DFT results

Ag$_2$CuIn (P-6m2) | PET-OMAD-S (machine-learned potential) | compression modulus 95 GPa
antifluorite K$_2$Te, (001) in-plane biaxial strain of +2% | PBE+D3 | energy difference ΔE with respect to the unstrained lattice 2.273 meV per atom | mean biaxial stress (tension positive) 0.443 GPa
ZrTi3N4 (Pm-3m) | PET-OMAD-S (machine-learned potential) | Hill shear modulus 147.8 GPa | VRH Young's modulus 370.7 GPa | maximum zone-centre vibrational frequency of the computational cell 637.3 cm-1 | excess enthalpy over a mechanical mixture of Fm-3m TiN and Fm-3m ZrN 65.96 meV per atom | VRH Poisson's ratio 0.254 | v$_L$ (polycrystal) 8.628 km/s
SrMgSi (P-6m2) | GGA-PBEsol | compression modulus 38 GPa
wurtzite BN | PBE0 | calculated lowest direct band-gap energy E$_{dir}$ 10.75 eV; vs expt.: BN (hexagonal (h-BN), P63/mmc): smallest direct gap 6.4 eV (film, 300 K, photocurrent spectroscopy)
MgCdTe2 (P3m1) | GGA-PBE | volume 35 Å3/atom
15R-SiC | PET-MAD-S 1.6+D3(BJ) (machine-learned potential) | energy relative to zinc blende 3.85 meV per atom
YAuO$_2$ (P6$_3$/mmc), in the ScAuO$_2$ lattice | LDA | calculated energy gap 1.9 eV